Formula & Space group & Theory & Remark & Result & observed \\
\hline
WZnO3 & C2/m & r2SCAN+U & - & maximum atomic magnetic moment μ_max 0.59 μB; energy gain of the FM state over the most stable alternative spin configuration -128 meV per magnetic atom & - \\
CuNi & P-6m2 & r2SCAN meta-GGA & the magnetic order is undecided & maximum atomic magnetic moment μ_max 0.44 μB; magnetic polarization J 0.00 T; abs((N_↑ − N_↓)/(N_↑ + N_↓)) at E_F 0.00 %; energy gain of the FM state over the most stable alternative spin configuration -4 meV per magnetic atom & - \\
Ti5Ni3Cl24 & P-31m & r2SCAN+U+rVV10 & the magnetic order is undecided & maximum atomic magnetic moment μ_max 1.64 μB; magnetic polarization J 0.03 T & - \\
Au2Pd2Co & I4/mmm & r2SCAN meta-GGA & the magnetic order is undecided & maximum atomic magnetic moment μ_max 2.30 μB; magnetic polarization J 0.00 T; abs((N_↑ − N_↓)/(N_↑ + N_↓)) at E_F 0.00 %; energy gain of the FM state over the most stable alternative spin configuration -3 meV per magnetic atom & - \\
Cu2GeO4 & C2/m & r2SCAN+U & - & maximum atomic magnetic moment μ_max 0.67 μB; magnetic polarization J 0.00 T; energy gain of the FM state over the most stable alternative spin configuration -103 meV per magnetic atom & Cu2GeO4 (I41/amd): ordered moment = 0.89 μB (for Cu, 2 K, neutron powder diffraction) \\
Fe4Pt5 & I4/mmm & r2SCAN meta-GGA & the magnetic order is undecided & maximum atomic magnetic moment μ_max 3.34 μB; magnetic polarization J 1.36 T; abs((N_↑ − N_↓)/(N_↑ + N_↓)) at E_F 52 %; energy gain of the FM state over the most stable alternative spin configuration 2 meV per magnetic atom & - \\
SrGe2VO6 & C2/c & HSEsol & - & maximum atomic magnetic moment μ_max 2.22 μB; magnetic polarization J 0.00 T; energy gain of the FM state over the most stable alternative spin configuration -41 meV per magnetic atom & - \\
ZnFe3Nb2 & P63/mmc & r2SCAN+rVV10 & - & maximum atomic magnetic moment μ_max 2.35 μB; magnetic polarization J 0.00 T; abs((N_↑ − N_↓)/(N_↑ + N_↓)) at E_F 0.00 %; energy gain of the FM state over the most stable alternative spin configuration -53 meV per magnetic atom & - \\